First-principles data

Bi₂Ag₅Cs (P3m1, #156); HSE03; volume 29.3 A^3/atom
V2TaNbC4 (Pmm2); GGA-PBEsol; volume 9.9 A^3/atom
D019 Co₃W (P6₃/mmc, #194); r2SCAN+rVV10; volume 11.2 A^3/atom; vs observed: volume = 11.69 Å³/atom (diffraction)
PdV₂BaO₈ (P-3, #147), +1% biaxial strain in the (11-20) plane; r²SCAN; volume 14.4 A^3/atom
CdZnSi2P4 (I-4); SevenNet-l3i5 (machine-learned potential); volume 20.5 A^3/atom
ZnNi₂Sc₃ (P4/mmm, #123), +1.2% biaxial strain in the (100) plane; r²SCAN; volume 16.7 A^3/atom
NbWS₂TeSe (Pm, #6); rVV10; volume 21.9 A^3/atom
AlGa₂P₂As (I-4m2, #119), -1.5% biaxial strain in the (001) plane; GFN1-xTB (tight binding); volume 22.1 A^3/atom
AlPt₂V (Fm-3m, #225); r²SCAN; volume 14.8 A^3/atom
rhombohedral graphite (C) (R-3m), at 3 GPa; rev-vdW-DF2; volume 8.2 A^3/atom; vs observed: C (R-3m) at ambient pressure: volume = 8.74 Å³/atom (diffraction)
LiCsS₂ (Imm2, #44); SevenNet-0 (machine-learned potential); volume 38.3 A^3/atom
Pd₂NiTi (P4/mmm, #123), at 6 GPa; EAM (force field); volume 14.2 A^3/atom
NbTa₅CN₂ (P3m1, #156); SCAN; volume 13.4 A^3/atom
1T-hafnium disulfide; DFT-LDA; volume 20.6 A^3/atom
AgCs₂Cl (R3m, #160); r²SCAN; volume 47.9 A^3/atom
Cd2Zn2Se3Te (C2); HSE; volume 27.3 A^3/atom